Calculated properties

Mo2HfN3 [No. 164] was studied in MACE-MPA-0 (machine-learned potential), where its V/N equals 11.1 Å3/atom. Within PBEsol, ordered Sn0.2Ge0.8Te [No. 139] (at a pressure of 6 GPa) is found to have a V/N of 25.5 Å3/atom. LuCsS2 [No. 194] was studied in PBEsol, where its V/N equals 26.7 Å3/atom. Within RPBE+D3, hcp Mg is found to have a V/N of 23.4 Å3/atom. As measured, it has a volume of 23.79 Å³/atom (diffraction). Within PBE, Al9Co2Eu [No. 191] (+1.5% uniaxial strain parallel to [1-100]) is found to have a V/N of 17.5 Å3/atom. As measured, unstrained Al9Co2Eu (P6/mmm) has a volume of 17.40 Å³/atom (293 K, diffraction). VTi2WS8 [No. 35] (biaxially strained by +3.6% in the (001) plane) was studied in LDA, where its V/N equals 18.7 Å3/atom. SnZnAu2O4 [No. 164] was studied in LDA, where its V/N equals 13.5 Å3/atom. CO2 [No. 227] was studied in SevenNet-l3i5 (machine-learned potential), where its V/N equals 11.1 Å3/atom. As measured, CO2 (Pa-3) has a volume of 14.82 Å³/atom (150 K, diffraction). Within revPBE, BiAs [No. 216] is found to have a V/N of 38.5 Å3/atom. Within PBEsol, ordered LiGaSe1.5S0.5 [No. 8] is found to have a V/N of 22.0 Å3/atom. Within PET-OMAD-S (machine-learned potential), ordered Sn0.25Ge0.75 [No. 156] is found to have a V/N of 25.7 Å3/atom. Within PBEsol, HfZrS4 [P21/m] is found to have a V/N of 19.5 Å3/atom. Within PET-OMat-S (machine-learned potential), Si3C2Ge [P3m1] (at 2 GPa) is found to have a V/N of 13.0 Å3/atom. Within MACE-MPA-0 (machine-learned potential), InZnPt6 [No. 123] is found to have a V/N of 15.9 Å3/atom. Within PET-OMAD-S (machine-learned potential), ZnCd2S2Se [No. 44] (biaxially strained by -2.4% in the (010) plane) is found to have a V/N of 23.3 Å3/atom. Within SevenNet-0+D3(BJ) (machine-learned potential), H2CdO2 [P-3m1] is found to have a V/N of 10.1 Å3/atom. Experiment gives H2CdO2 (Cm) a volume of 9.85 Å³/atom (diffraction). ordered In0.5Al0.5Sb [No. 156] was studied in PBEsol, where its V/N equals 31.7 Å3/atom. BiLi3S3 [No. 161] (at a pressure of 15 GPa) was studied in PBEsol, where its V/N equals 14.6 Å3/atom. SnTiSSe3 [No. 156] was studied in PBE+D3(BJ), where its V/N equals 22.7 Å3/atom. ScGa2AlN4 [P3m1] was studied in PBEsol, where its V/N equals 11.8 Å3/atom. Within PBEsol, ordered Ta1.5Nb0.5Se5 [No. 6] is found to have a V/N of 31.0 Å3/atom. MoNbSe2Te2 [No. 156] was studied in PBE+D3(BJ), where its V/N equals 22.5 Å3/atom. PbTlCl2Br [No. 51] (at a pressure of 1.5 GPa) was studied in LDA, where its V/N equals 30.9 Å3/atom. Within PBE, BiRuSr2O6 [No. 123] is found to have a V/N of 14.8 Å3/atom. orthorhombic TiNiSi [Pnma] was studied in PBEsol, where its V/N equals 12.8 Å3/atom. When it is measured, the volume is 13.19 Å³/atom (diffraction). SnAlCu5Ag [No. 160] was studied in RPBE, where its V/N equals 15.2 Å3/atom. Ca3SO6 [No. 63] (at a pressure of 2 GPa) was studied in SevenNet-0 (machine-learned potential), where its V/N equals 16.2 Å3/atom. Cu2Ni3Co3 [No. 25] (biaxially strained by +1% in the (100) plane) was studied in EAM (force field), where its V/N equals 11.4 Å3/atom. Within PW91, CaCu5-type Cu5La is found to have a V/N of 15.8 Å3/atom. Li2ZrTeO6 [R3] (-1.6% biaxial strain in the (0001) plane) was studied in PBE, where its V/N equals 10.8 Å3/atom. In the lab, unstrained Li2ZrTeO6 (R3) shows a volume of 10.70 Å³/atom (diffraction). GaNb2C MAX phase [No. 194] was studied in PBE, where its V/N equals 14.6 Å3/atom. α-CsCl [No. 221] (at a pressure of 2 GPa) was studied in MACE-MPA-0 (machine-learned potential), where its V/N equals 33.5 Å3/atom. Experiment gives CsCl (Pm-3m) at ambient pressure a volume of 35.04 Å³/atom (diffraction).